Simulation summary

rSCAN run on Li4OS [P4/mmm] (remark: doubtful: it includes the strain energy of another functional's geometry) finished: energy of mixing from Li2O and Li2S in the Fm-3m structure = 131.9 meV/atom
GGA-PBE run on rock-salt AsSc, +2% equibiaxial strain in (001), other strain components zero finished: density of states within about 0.2 eV of the Fermi level = 0.136 states/eV per atom, energy relative to the unstrained cell = 10.62 meV/atom, mean in-plane stress, positive in tension = 3.976 GPa
Stillinger-Weber (force field) run on zinc-blende CdTe [F-43m] finished: volume = 34.0 Å³/atom; vs measured: volume 34.01 Å³/atom (diffraction)
BLYP run on CMgN2 [R-3m], -1.2% (0001) biaxial strain finished: volume = 11.2 Å³/atom
GGA-PBEsol run on TlYSe2 [R-3m] (remark: without LO-TO splitting) finished: highest zone-center phonon frequency = 197 cm-1
GGA-PBE run on rutile O2Sn finished: hole mass (harmonic mean over directions) = 1.488 m_e
GGA-PBEsol run on AsGa, pressure: 0.5 GPa finished: mean lattice thermal conductivity at 300 K = 38.64 W/(m K), mean lattice thermal conductivity at 300 K with a single isotope of each element = 39.47 W/(m K); vs measured: AsGa (F-43m) at ambient pressure: thermal conductivity 0.46 W/(cm K) (high resistivity)
PET-OMat-S (machine-learned potential) run on D022 Al3Ti finished: formation energy = -0.39 eV/atom; vs measured: formation enthalpy -34 kcal/mol
PET-MAD-S 1.6+D3(BJ) (machine-learned potential) run on ZnO [F-43m], +0.75% biaxial strain in the (001) plane finished: volume = 11.7 Å³/atom; vs measured: unstrained ZnO (P63mc): volume 11.80 Å³/atom (diffraction)
optB86b-vdW run on 4H-Ag, P63/mmc starting geometry (remark: doubtful) finished: mean Fermi velocity = 13.57 10⁵ m/s, energy relative to the fcc structure = -1.67 meV/atom
r2SCAN meta-GGA run on alpha-GeTe [R3m], -2% (0001) biaxial strain finished: calculated band gap = 0.41 eV; vs measured: unstrained GeTe (R3m): optical gap 0.8 eV (crystalline, approximate absorption edge, probably Burstein-shifted above the true gap)
GGA-PBE run on gamma-TiAl [P4/mmm], at 2 GPa finished: lowest optical phonon at the zone centre (negative if imaginary) = 269.3 cm⁻¹